Q: What does r2SCAN+rVV10 give for MgRhH2 (space group P4/mmm) (wavelength: 633, thickness: 10)?
A: The minimum ħω_p over polarizations is 3.54 eV, the R(633 nm) is 55 %, the −ε′/ε″ (633 nm) is 0.17, the L* is 69, the a* (CIE 1976 L*a*b*) is 13 and the yellowness (b*) is 1.

Task: estimate the r2SCAN result for ZnF2 (zinc(II) fluoride) (space group C2/m).
Answer: ρ_calc 4.78 g/cc, energy above the lowest-energy combination of other phases 30 meV/atom and cohesive energy per atom 3.64 eV per atom
As measured, ZnF2 (P42/mnm) has a cohesive energy of 244.8 kcal/mol (298 K, atomization enthalpy). As measured, ZnF2 (tetragonal, P42/mnm) has a density of 4.9 g/cm³.

Task: estimate the HSE06 result for AgCrS2 (space group R3m).
Answer: computed energy band gap 2.05 eV

Q: What does PBEsol give for Pd2PtH2 (space group Pbam)?
A: The formation energy from the elements is -0.09 eV per atom.

Task: estimate the r2SCAN+D4 result for gamma-copper monobromide.
Answer: mean atomic volume 22.3 Å3/atom
In experiments on CuBr (F-43m), the volume is 23.09 Å³/atom (diffraction).

Q: What does r2SCAN give for Li2PdAu (space group Fm-3m)?
A: The mean atomic volume is 13.6 Å3/atom.

Q: What does r2SCAN give for AgGaGeSe4 (space group I-4)?
A: The ρ_calc is 5.15 g/cc, the energy above the lowest-energy combination of other phases is -3 meV/atom and the cohesive energy per atom is 3.26 eV per atom.
In experiments on AgGaGeSe4 (tetragonal, I-42d), the density is 5.389 g/cm³ (calculated from X-ray cell).

Task: estimate the r2SCAN result for NiAs-type scandium monotelluride.
Answer: formation energy from the elements -1.34 eV per atom

Task: estimate the r2SCAN result for Th3Cd2C (space group Cmmm).
Answer: transport spin polarization (negative if minority spins dominate) 0.0 %, lowest intraband plasma frequency over all polarization directions 2.93 eV, intraband plasma frequency maximised over crystal directions 4.25 eV, ρλ product 18.8 10⁻¹⁶ Ω m², ρλ along the best axis 13.8 10⁻¹⁶ Ω m² and worst-axis ρλ product 25.9 10⁻¹⁶ Ω m²

Q: What does r2SCAN, from the optical spectrum give for Pt3Ge (space group I4/mcm)?
A: The plasma frequency of the conduction electrons is 1.88 eV.

Q: What does r2SCAN give for LiBF4 (space group I41/amd)?
A: The formation energy from the elements is -3.14 eV per atom.
In experiments on LiBF4 (P3121), the formation enthalpy is -1838.4 kJ/mol (298 K).

Task: estimate the r2SCAN+D4 result for ZnNBr2 (space group P2/m).
Answer: magnetic moment per atom 0.00 μ_B/atom

Q: What does Boltzmann equation in PET-MAD, on a structure that the potential relaxed and DFT didn't give for LiCaAs (space group P-6m2) (temperature: 300, grain: 50)?
A: The coherence fraction κC/κL at 300 K (MLIP, BTE) is 2 %, the fractional four-phonon scattering rate Γ4/Γ_tot of heat-carrying phonons at 300 K from the Boltzmann transport equation (BTE) using an ML interatomic potential is 15 %, the mean free path above which phonons carry half of the heat at 300 K (Boltzmann transport, machine-learned potential) is 10.9 nm and the average lattice thermal conductivity at 300 K for a grain size of 50 nm (BTE, machine-learning potential) is 2.33 W/(m K).

Task: estimate the HSE06 result for CoPS (space group P2/m).
Answer: computed energy band gap 0.00 eV
When CoPS (pyrite-type derivative, tetragonal) is measured, the band gap is 0.4 eV (298 K).

Q: What does r2SCAN+rVV10 give for orthorhombic zinc germanium dinitride?
A: The magnetic moment per atom is 0.00 μ_B/atom.

Task: estimate the r2SCAN result for TlIO3 (thallium iodate) (space group R3m) (remark: without LO-TO splitting).
Answer: ω_max(Γ) 748 cm^-1

Task: estimate the strained cells' levels (r2SCAN, without spin-orbit coupling) result for NaScS2 (space group P63/mmc) (temperature: 300, bands: hse06, carriers: holes, doping: 19).
Answer: valence-band deformation potential 2.8 eV

Task: estimate the r2SCAN result for BaMg4Ge3 (space group P4/mmm).
Answer: mean atomic volume 23.4 Å3/atom

Task: estimate the phonons alone in PBEsol, at 300 K result for YGa (space group Cmcm).
Answer: electron λ_mfp(300 K) 3.4 nm

Q: What does r2SCAN+rVV10, for the best-conducting or the mean polarisation give for ScCuSi (space group Pnma)?
A: The Epl of the lowest plasmon mode (best-conducting or average polarization) is 16.77 eV.

Q: What does r2SCAN give for Sr2Mg3Al (space group P63/mmc)?
A: The solar absorptance αs (flat surface) is 32 %, the −ε′/ε″ (300 nm) is 1.06, the R(300 nm) is 57 % and the light transmittance τv of a layer of thickness 10 nm under daylight illumination is 30 %.

Q: What does HSE06 give for RbCuSe (space group Cmcm)?
A: The magnetic moment per atom is 0.00 μ_B/atom.

Task: estimate the r2SCAN result for CaMg2OsH8 (space group P-3m1).
Answer: formation energy from the elements -0.47 eV per atom

Task: estimate the r2SCAN+rVV10 result for Bi2O2BrCl3 (space group P21/m).
Answer: magnetic moment per atom 0.00 μ_B/atom

Task: estimate the r2SCAN+D4 result for Zr2Se3 (space group Immm).
Answer: formation energy from the elements -1.55 eV per atom

Task: estimate the PBEsol result for LiNiSb (space group R-3m) (wavelength: 633, thickness: 10).
Answer: chroma 12, solar absorptance αs (flat surface) 40 %, light transmittance τv of a layer of thickness 10 nm under daylight illumination 44 %, width of the hyperbolic energy window 0.00 eV, polarization contrast in reflectance at 633 nm 19 points and volume-normalized absorption cross-section of a small spherical particle in water, averaged over λ = 400–700 nm 30.6 μm² per μm³

Q: What does optB86b-vdW give for Tl2PbO2 (space group R-3m)?
A: The mean atomic volume is 21.2 Å3/atom.

Task: estimate the r2SCAN+rVV10 result for Be(N3)Cl (space group C2/m).
Answer: low-frequency dielectric constant 4.5

Q: What does an independent-particle absorption spectrum (r2SCAN+rVV10, shifted to HSE06's gap) give for SiClF2 (space group P21/c)?
A: The birefringence value (Δn) at λ = 589 nm is 0.182, the RI at 589 nm is 1.69 and the computed offset of the absorption edge above Eg is 0.02 eV.

Q: What does r2SCAN give for KCu4Te4Se (space group Immm)?
A: The mean atomic volume is 26.9 Å3/atom.

Q: What does r2SCAN give for Ba2NpS6 (space group I-4m2) (remark: the magnetic order is undecided)?
A: The magnetic moment per atom is 0.33 μ_B/atom.

Task: estimate the r2SCAN result for ScTiN2 (space group P4/mmm).
Answer: intermediate principal plasma energy normalized to the largest 0.96, mean imaginary relative permittivity ε″ due to interband transitions in the 800–2500 nm range 1.4, volume-normalized absorption cross-section of a small spherical particle in water, averaged over λ = 700–1350 nm 23.7 μm² per μm³ and volume-normalized absorption cross-section of a small spherical particle in water, averaged over λ = 400–700 nm 16.5 μm² per μm³